First-principles data

LAK run on ω-tantalum metal finished: calculated bandgap energy = 0.00 eV [expt.: Ta (Im-3m): band gap = 0 eV (a metal, no gap)]
HSE06+D3(BJ) run on diindium pentatelluride(I) [Cc] finished: calculated maximum bandgap in the neighbourhood of the Fermi energy = 1.378 eV, calculated HOMO-LUMO gap = 1.378 eV
rev-vdW-DF2 run on ordered VCl1.5Br1.5 [P-62m], Mg atom occupying a vanadium lattice site (Mg(V)), 1 out of 6 finished: density of states within about 0.4 eV of the Fermi energy = 0.580 states/eV per atom, spin polarisation in the vicinity of the Fermi level = 92.03 %, net spin magnetic moment per cell = 9 μ_B, largest local magnetic moment (spin contribution) = 1.806 μ_B
r2SCAN meta-GGA run on cesium nickel trifluoride [R3m], neutral Ni monovacancy (V(Ni)) (site 2 of 2), 30-atom cell, chemical potentials of the pure elements (remark: doubtful: the run may have ended in a false, metastable or unconverged electronic or spin state) finished: formation enthalpy = 4.43 eV
r2SCAN meta-GGA run on Fr2N2Br [C2/m] finished: shortest interatomic contact = 1.166 Å
rev-vdW-DF2 run on Ba2TaS2Se2 [I4/mmm], (100) surface plane, slab thickness = 9.5 Å finished: work function φ = 3.44 eV
DFT-LDA run on SnSi2O6 [C222] finished: calculated bandgap energy = 3.29 eV
DFT (PBEsol) run on CoNi3 [Imm2], (100) surface plane, slab thickness = 7.3 Å finished: density of states within about 0.2 eV of the Fermi energy = 1.431 states/eV per atom, spin polarisation in the vicinity of the Fermi level = -84.62 %, largest local magnetic moment (spin contribution) = 1.971 μ_B
r2SCAN meta-GGA run on L12 TaIr3 [Pm-3m], (311) surface, 3.5 Å film finished: surface energy γ = 3.40 J/m2
r2SCAN meta-GGA run on SrMgPdSi2 [I-4m2], (100) surface plane, slab thickness = 4.2 Å finished: mean nearest-neighbour distance = 2.584 Å, separation of the film's two opposite outermost atomic planes = 3.659 Å, shortest interatomic contact = 2.331 Å
r2SCAN meta-GGA run on Y3ZnAl2 [P4/mmm], neutral Zn vacancy, 24-atom cell, from the pure elements finished: formation enthalpy = 1.37 eV
r2SCAN meta-GGA run on silicon dioxide [Ibam], Cd atom occupying a Si lattice site (Cd(Si)) (site 2 of 2), doped with 8.33% cadmium finished: net spin magnetic moment per cell = 2 μ_B, largest local magnetic moment (spin contribution) = 0.468 μ_B
DFT (PBEsol) run on AuSnSb [Pbca], (001) surface plane, slab thickness = 19.7 Å finished: work function φ = 4.64 eV
DFT (PBEsol) run on BaPd3Ge [Imma], neutral Ge vacancy, 30-atom cell, from the pure elements finished: formation enthalpy = 2.77 eV
DFT (PBEsol) run on Y6Zn5Al [Cmmm], (010) surface plane, slab thickness = 7.5 Å finished: density of states within about 0.2 eV of the Fermi energy = 0.808 states/eV per atom
r2SCAN meta-GGA run on Mg2Ge3O8 [P6_3mc] finished: ΔEf = -2.17 eV per atom